First-principles data

Within MS0, tetragonal MoV₇ (P4/mmm, No. 123) is found to have a near-Fermi-level density of states (DOS, window half-width ≈ 0.2 eV) of 1.567 states/eV per atom.

Within DFT-r2SCAN, YScRh2Te2 (P-4m2) is found to have an effective mass of electrons of 0.25 m₀.

Within HSE06+BSE, orthorhombic CH₄N₂Se (Pmc2₁, No. 26) is found to have a lowest direct exciton binding energy of 1.241 eV, a lowest bright exciton energy of 3.240 eV and a refractive index at λ = 589 nm from the Bethe–Salpeter equation of 2.023.

rhombohedral iron(III) telluride (Fe₂Te₃) (R-3, No. 148) was studied in DFT-r2SCAN (remark: doubtful), where its formation enthalpy equals 0.00 eV atom⁻¹.

Within MACE-MPA-0 (machine-learned potential), triclinic CdHgSe₂Te₂Zn₂ (P1, No. 1) is found to have a formation enthalpy of -0.48 eV atom⁻¹.

In the lab, C12H7NO3 (P-1) at ambient pressure shows a volume of 10.20 Å³/atom (293 K, diffraction). C12H7NO3 (P-1) (at 3 GPa) was studied in HSE06+D3, where its mean atomic volume equals 8.6 Å3/atom.

Within DFT-PBEsol, orthorhombic I₄MgNa₂ (Cmmm, No. 65) is found to have an effective mass of electrons of 0.30 m₀.

Within DFT-r2SCAN, KHSe (P21/m) (on the lattice of RbHSe) is found to have a compression modulus of 7 GPa.

Within DFT-r2SCAN, Mg6Te5Se (C2/m) (+1.2% shear strain between [001] and [010]) (remark: doubtful) is found to have an effective mass of electrons of 0.24 m₀.

Within DD-RSH-CAM, post-aragonite calcium carbonate (at 8 GPa) is found to have a calculated energy band gap of 8.66 eV.

Within DFT-r2SCAN, monoclinic C₂GeSi₇ (Cm, No. 8) is found to have a formation enthalpy of 0.23 eV atom⁻¹.

Within DFT-HSE06, monoclinic Mg₅Ta₃Zr (C2/c, No. 15) is found to have a near-Fermi-level density of states (DOS, window half-width ≈ 0.4 eV) of 0.418 states/eV per atom.

tetragonal CrF₆Hf (I4/mmm, No. 139) (at 6 GPa) was studied in DFT-PBEsol, where its highest spin moment of any atom equals 3.671 μ_B.

Within PET-OMat-S (machine-learned potential), Ru2Co3Ni (Pm) (at 1.5 GPa) is found to have a mean atomic volume of 11.8 Å3/atom.

rhombohedral Ba₂O₆TlV (R-3, No. 148) was studied in PET-OMAD-S (machine-learned potential) (remark: doubtful: the cell is unstable against strain in DFT), where its compression modulus equals 135 GPa.

Within r2SCAN+rVV10, Hf5CrN6 (C2/m) (remark: not the ground state) is found to have a mean atomic volume of 11.1 Å3/atom.